Simulation summary

1. zinc-blende AlAs (space group F-43m): RPBE (remark: without LO-TO splitting) highest optical phonon frequency at Γ 340 cm⁻¹; vs measured: highest zone-centre phonon = 363 cm⁻¹ (zinc blende, Raman)
2. H-phase Ti2AlC: RPBE (remark: without LO-TO splitting) highest optical phonon frequency at Γ 628 cm⁻¹
3. B1 strontium oxide: r²SCAN+D4 (remark: without LO-TO splitting) highest optical phonon frequency at Γ 217 cm⁻¹; vs measured: highest zone-centre phonon = 227 cm⁻¹ (infrared dielectric response)
4. delafossite LaCuO2 (space group R-3m): RPBE (remark: without LO-TO splitting) highest optical phonon frequency at Γ 599 cm⁻¹; vs measured: highest zone-centre phonon = 652 cm⁻¹ (3-layer polytype, powder, Raman)